Simulation summary

- In2Ga3P4As (space group Cm): GFN1-xTB (tight binding) volume 23.8 Å³ per atom
- PdFe (space group Pm$\bar{3}$m, No. 221): r²SCAN (remark: not the ground state) volume 14.0 Å³ per atom
- Hf$_{4}$Zr$_{2}$FeAs$_{2}$ (space group Amm2, No. 38), -1% axial strain in the [010] direction: HSE volume 18.8 Å³ per atom
- Hf$_{2}$Ti$_{3}$CN$_{4}$ (space group I4mm, No. 107), -3% equibiaxial strain in (110): GGA-PBEsol volume 9.9 Å³ per atom
- lanthana (space group Pnma, No. 62): PET-MAD-S 1.6 (machine-learned potential) volume 15.6 Å³ per atom [lab value: La2O3 (Ia-3): volume 18.62 Å³/atom (diffraction)]
- Ca$_{2}$Au$_{2}$Ga$_{3}$Al (space group Cm, No. 8), +2.4% axial strain in the [100] direction: r²SCAN volume 19.9 Å³ per atom
- In$_{3}$Se$_{2}$S (space group P3m1, No. 156), under 6 GPa: r2SCAN+D3(BJ) volume 24.9 Å³ per atom
- Zr$_{2}$SeS (space group C2/c, No. 15): PET-OMat-S (machine-learned potential) volume 19.5 Å³ per atom
- MgAl2O4 spinel (space group Fd-3m), -1.5% biaxial strain in the (110) plane: HSE volume 9.2 Å³ per atom [lab value: unstrained MgAl2O4 (Fd-3m): volume 9.87 Å³/atom (diffraction)]
- SnGeS$_{2}$Se$_{2}$ (space group Cm, No. 8), -1% equibiaxial strain in (100): rev-vdW-DF2 volume 22.8 Å³ per atom
- Sc3Hf2ZrRu3Ir3 (space group Imm2), -2.25% biaxial strain in the (010) plane: GGA-PBEsol volume 16.0 Å³ per atom
- POI3 (space group Pmn21), +1% uniaxial strain along [001]: r2SCAN+D3(BJ) volume 38.0 Å³ per atom
- ZnSc$_{2}$Se$_{4}$ (space group R3m, No. 160): r2SCAN+D3(BJ) volume 25.1 Å³ per atom
- K2NaLaF6 (space group I4/m): BLYP+D3 volume 18.5 Å³ per atom
- Al$_{2}$GeTe (space group I$\bar{4}$2d, No. 122), under 4 GPa: SCAN0 volume 24.8 Å³ per atom
- thiourea (CH4N2S) (space group Pnma), at 6 GPa: rVV10 volume 8.4 Å³ per atom [lab value: CH4N2S (Pnma) at ambient pressure: volume 11.27 Å³/atom (diffraction)]
- C$_{2}$H$_{8}$FN$_{4}$O$_{4}$P (space group Cc, No. 9), -1% axial strain in the [001] direction: rVV10 volume 9.3 Å³ per atom [lab value: unstrained C2H8FN4O4P (Cc): volume 9.40 Å³/atom (120 K, diffraction)]
- Be$_{2}$Si$_{2}$PAs$_{3}$ (space group C2, No. 5): GGA-PBEsol volume 18.2 Å³ per atom
- C8H32B6CrO2 (space group P21/c), at 4.5 GPa: rVV10 (remark: not the ground state; doubtful: the run may have ended in a false, metastable or unconverged electronic or spin state) volume 6.7 Å³ per atom [lab value: C8H32B6CrO2 (P21/c) at ambient pressure: volume 8.84 Å³/atom (193 K, diffraction)]
- SrCa$_{2}$Te$_{3}$ (space group C2/m, No. 12), C2/m configuration: r²SCAN volume 34.3 Å³ per atom
- Sr$_{2}$CuAuO$_{4}$ (space group C2/m, No. 12): GGA-PBEsol volume 14.7 Å³ per atom
- Ba$_{2}$SrCaS$_{4}$ (space group Imma, No. 74): r²SCAN volume 29.1 Å³ per atom
- Ni$_{4}$CuSn$_{2}$Sb (space group I4/mmm, No. 139): PET-OMat-S (machine-learned potential) volume 16.8 Å³ per atom
- Sn$_{4}$GeSSe$_{9}$ (space group Cm, No. 8): rev-vdW-DF2 volume 25.3 Å³ per atom